Simulation summary

Task: estimate the HSE06@PBE result for a (110)-oriented B1 BaSe surface (6.9 Å film).
Answer: calculated lowest direct bandgap 1.903 eV
Experimentally, bulk BaSe (NaCl structure, Fm-3m) has a smallest direct gap of 3.66 eV (2 K, at X).

Task: estimate the HSE06@PBE result for a free-standing 2D crystal of LiBiCl<sub>4</sub> (C2/m, monoclinic) (2 layers).
Answer: calculated lowest direct bandgap 4.055 eV

Task: estimate the HSE06@PBE result for HfSnO<sub>4</sub> (Cmmm, orthorhombic).
Answer: calculated lowest direct bandgap 4.197 eV

Task: estimate the HSE06@PBE result for a free-standing 2D crystal of Mg<sub>2</sub>H<sub>2</sub>O<sub>3</sub> (P-3m1, trigonal) (1 layer).
Answer: calculated lowest direct bandgap 4.254 eV

Q: What does GGA-PBEsol give for a (001) film of HfO2 (about 10 Å thick, with Se for the outermost O)?
A: The calculated lowest direct bandgap is 2.134 eV.

Task: estimate the PBE+D3(BJ) result for a sheet of BiSbBr6 (R3) (2 layers).
Answer: calculated lowest direct bandgap 2.507 eV

Task: estimate the HSE result for a free-standing 2D crystal of HfZrS<sub>4</sub> (C2/m, monoclinic) (2 layers).
Answer: calculated lowest direct bandgap 1.848 eV

Q: What does GGA-PBE give for a (100)-oriented tetragonal perovskite SrHfO<sub>3</sub> surface (5.7 Å film)?
A: The calculated lowest direct bandgap is 3.905 eV.
When SrHfO3 (Pnma) is measured, the band gap is 6.1 eV (film, spectroscopic ellipsometry).